DFT results

compound & symmetry & case & method & result & experimental value \\
\hline
LiBiCdGeTe$_{4}$ & Pmmm & - & r2SCAN+rVV10 & bulk modulus 51 GPa & - \\
FeO2 & Pbcn & - & DFT (r2SCAN) & shear modulus 103 GPa; Young's modulus 264 GPa & - \\
TiP-type HfAs & - & - & DFT (r2SCAN) & bulk modulus 135 GPa & - \\
CaCl2 & Pbca & - & DFT (r2SCAN) & density 2.45 g/cm³; energy above competing phases 6 meV/atom; cohesive energy 4.29 eV/atom & CaCl2 (Pnnm): density 2.22 g/cm³ (298 K), cohesive energy 290.8 kcal/mol (standard atomization enthalpy) \\
lutetium copper germanide LuCuGe & P6$_{3}$mc & spin polarization neglected & r2SCAN+rVV10 & shear modulus 71.9 GPa; Young's modulus 177 GPa & - \\
IrTaNbO7 & P1 & - & r2SCAN+rVV10 & magnetic moment 0.00 μB/atom & - \\
ZnNi2ZrO5 & Pmma & - & r2SCAN+U & volume 11.1 Å³/atom & - \\
Ti5SiSb2 & Cmcm & - & DFT (r2SCAN) & bulk modulus 123 GPa & - \\
orthorhombic K2PrCl5 & Pnma & - & r2SCAN+rVV10 & shear modulus 14 GPa; Young's modulus 34 GPa & - \\
sodium calcium antimonide NaCaSb & P$\bar{6}$2m & - & DFT (r2SCAN) & formation energy -0.96 eV/atom & - \\
monoclinic GeP & C2/m & - & DFT (r2SCAN) & volume 22.8 Å³/atom & volume 20.75 Å³/atom (90 K, diffraction) \\
GaSiSb & Pm & - & r2SCAN+rVV10 & formation energy -0.09 eV/atom & - \\
ErCrCoSi2 & P4/mmm & (001) surface & DFT (r2SCAN) & surface energy 1.84 J/m2 & - \\
beryllium aluminum carbide Be$_{3}$Al$_{2}$C$_{3}$ & P3m1 & (01$\bar{1}$2)-oriented surface & DFT (r2SCAN) & surface energy 2.01 J/m2 & - \\
MgMo2O4 & Fd-3m & - & r2SCAN+U & net moment per magnetic atom with spins free to turn 0.00 μB & - \\
lithium cobalt arsenide LiCoAs & P4/nmm & - & DFT (r2SCAN) & volume 14.3 Å³/atom & - \\
Zr2NiAs2 & P63/mmc & (11-28) surface, no spin & DFT (r2SCAN) & surface energy 1.44 J/m2 & - \\
In2Ti2O7 & C2/m & - & hybrid DFT (HSE06) & calculated least direct gap 4.86 eV; calculated band gap with spin-orbit coupling 4.86 eV & - \\
Mn2F5 & C2/m & - & r2SCAN+U & largest atomic moment 4.09 μB; magnetisation 0.00 T; lead of parallel spins over the best other order -8.4 meV per magnetic atom & - \\
CaGeO$_{2}$(O$_{2}$) & Pmma & - & DFT (r2SCAN) & magnetic moment 0.00 μB/atom & - \\
Y2Zr2O2N2I3F & P-3m1 & - & r2SCAN+rVV10 & shear modulus 26 GPa; Young's modulus 68 GPa & - \\
beryllium chromium nitride Be$_{3}$CrN$_{4}$ & Pmn2$_{1}$ & - & DFT (r2SCAN) & calculated least direct gap 2.25 eV & - \\
iron zinc phosphide FeZnP$_{2}$ & P6$_{3}$/mmc & - & DFT (r2SCAN) & largest atomic moment 2.27 μB; magnetisation 0.00 T; size of the spin polarisation at Fermi level 0.00 %; lead of parallel spins over the best other order -55 meV per magnetic atom & - \\
Sc-Sn compound Sc$_{2}$Sn & Pnma & - & DFT (r2SCAN) & volume 24.2 Å³/atom & - \\
lutetium chromium silicide Lu$_{3}$Cr$_{2}$Si$_{3}$ & Cmcm & - & DFT (r2SCAN) & largest atomic moment 3.02 μB; magnetisation 0.00 T; size of the spin polarisation at Fermi level 0.00 %; lead of parallel spins over the best other order -66.5 meV per magnetic atom & - \\
Tc-Mn-Os compound TcMnOs$_{6}$ & P$\bar{6}$m2 & (10$\bar{1}$0)-oriented surface & DFT (r2SCAN) & surface energy 3.16 J/m2 & - \\
In & Cmce & - & DFT (r2SCAN) & formation energy -0.02 eV/atom & - \\
ScTi4Mn2 & I4/mmm & - & DFT-PBEsol & shear modulus 49 GPa; Young's modulus 130 GPa & - \\
ThFeCH & P4$_{2}$/mmc & double counting: fixed, bands: r2scan, kelvin: 600 & r2SCAN+DMFT at 600 K with a fixed double counting & magnetic ions' share of the states at the poorer edge of the gap by DMFT, taken as 0 if there is no gap or a wide band sets it 0.00 % & - \\
calcium titanium oxide Ca$_{3}$TiO$_{5}$ & R$\bar{3}$m & - & DFT (r2SCAN) & volume 13.6 Å³/atom & - \\
Si$_{2}$BAs & P$\bar{4}$2c & - & DFT (r2SCAN) & formation energy -0.07 eV/atom & - \\
scandium platinum bismuth antimonide Sc$_{4}$Pt$_{4}$BiSb$_{3}$ & P$\bar{4}$3m & - & the RPA on the bulk modulus (on r2SCAN's orbitals) & bulk modulus by the RPA 125 GPa & - \\